LaFeGa$_{2}$ [Cmcm] by r2SCAN → average volume per atom 20.4 Å³/atom
CaNiSb [Pnma] by r2SCAN → average volume per atom 20.6 Å³/atom
Ba$_{4}$SrMg$_{5}$ [P4/mmm] by r2SCAN → average volume per atom 41.0 Å³/atom
Tm$_{2}$Pt [Pnma] by r2SCAN → average volume per atom 23.6 Å³/atom
AuIn$_{5}$Te$_{8}$ [P$\bar{4}$2m] by r2SCAN+rVV10 → average volume per atom 34.6 Å³/atom
Y$_{4}$Ag$_{2}$InAl [R$\bar{3}$m] by r2SCAN → average volume per atom 24.8 Å³/atom
C$_{18}$H$_{14}$F$_{4}$I$_{2}$N$_{4}$ [C2/m] by r2SCAN+rVV10 → average volume per atom 10.7 Å³/atom; vs measured: volume 11.67 Å³/atom (296 K, diffraction)
AuZnGa2 [P21/m] by r2SCAN → average volume per atom 17.4 Å³/atom
PtCuAg$_{2}$ [R3m] by r2SCAN → average volume per atom 15.3 Å³/atom
C$_{6}$H$_{10}$BF$_{4}$N$_{3}$O$_{2}$ [P2$_{1}$] by r2SCAN+rVV10 → average volume per atom 8.3 Å³/atom; vs measured: volume 8.96 Å³/atom (293 K, diffraction)
Pa(SO$_{4}$)$_{2}$Br [P$\bar{3}$m1] by r2SCAN → average volume per atom 15.3 Å³/atom
GdSn3 [Pm-3m] by r2SCAN → average volume per atom 26.0 Å³/atom; vs measured: volume 25.46 Å³/atom (diffraction)